DFT results

crystal & space group & system & theory & remark & result & measured \\
\hline
nickeline (NiAs) & - & - & GGA-PBEsol & without LO-TO splitting & maximum zone-center phonon frequency (no LO-TO splitting) 332 cm-1 & - \\
WMo2S4Se2 & P3m1 & +1.5% [1-100] uniaxial strain & rev-vdW-DF2 & - & lattice parameter a 3.249 Å; c lattice constant 18.73 Å; D_calc 6.480 g/cm³; ⟨dNN⟩ 2.443 Å; smallest first-neighbour distance of tungsten 2.418 Å; longest W–X distance (X = first-shell neighbor) 2.548 Å & - \\
InSbNP & P3m1 & (0001) biaxial strain, ε = +2% & HSE06@PBE & doubtful: the step to a band edge, which was taken from another method's bands, may not hold here & calculated band gap Eg 0.00 eV & - \\
SnSiO4 & P2 & (001) biaxial strain, ε = -1% & SevenNet-0 (machine-learned potential) & - & mean atomic volume 15.8 Å³ per atom & - \\
GaAlNAs & P3m1 & (0001) biaxial strain, ε = -1.6% & GGA-PBEsol & - & mean atomic volume 15.7 Å³ per atom & - \\
AgAs & P63/mmc & - & GGA-PBEsol & - & D_calc 7.828 g/cm³; ⟨dNN⟩ 2.706 Å; lattice parameter a 4.042 Å; c lattice constant 5.481 Å; average nearest-neighbor distance at the 8-coordinate Ag site 2.715 Å & - \\
Ga4As2N3Sb3 & Cm & - & PET-MAD-S 1.6 (machine-learned potential) & - & lowest zone-centre optic mode frequency (negative when imaginary) -41.71 cm-1 & - \\
Ga2AlNAs2 & Imm2 & - & PET-OMat-S (machine-learned potential) & - & lowest zone-centre optic mode frequency (negative when imaginary) 70.77 cm-1 & - \\
Ca2CuGe & Amm2 & on the lattice of Ca2AgGe & GGA-PBEsol & - & density of states N(E) averaged over approximately EF ± 0.2 eV 0.625 states/eV per atom; Fermi velocity averaged over the Fermi surface 3.669 10⁵ m/s & - \\
Zn2SbI & P-6m2 & at a pressure of 0.5 GPa & GGA-PBEsol & - & mean atomic volume 24.1 Å³ per atom & - \\
CsCl-type RuAl & - & at a pressure of 5 GPa & GGA-PBE & - & lattice parameter a 2.980 Å; D_calc 8.034 g/cm³; ⟨dNN⟩ 2.581 Å; smallest first-neighbour distance of aluminum 2.581 Å; longest Al–X distance (X = first-shell neighbor) 2.581 Å; volumetric change -2.300 % & RuAl (Pm-3m) at ambient pressure: a = 2.992 Å (diffraction); RuAl (CsCl type (B2), Pm-3m) at ambient pressure: density 7.87 g/cm³ (theoretical density) \\
Li2O & Fm-3m & +3.6% biaxial (001) strain at constant perpendicular cell length & rigid-ion Morse (force field) & - & lowest zone-centre optic mode frequency (negative when imaginary) 406.2 cm-1 & - \\
CsTlSn2Cl6 & P4/mmm & - & HSE06@PBE & - & calculated band gap Eg 1.05 eV & - \\
MoNiP2 & P-3m1 & (0001) biaxial strain, ε = -0.8% & GGA-PBEsol & - & mean atomic volume 13.0 Å³ per atom & - \\
TaNbV2O10 & Pm & -2% [010] uniaxial strain & revPBE & - & average electron effective mass 2.06 m_e & - \\
Zr2CN & P4/mmm & +2.25% uniaxial strain along [100] & r²SCAN & without LO-TO splitting & maximum zone-center phonon frequency (no LO-TO splitting) 517 cm-1 & - \\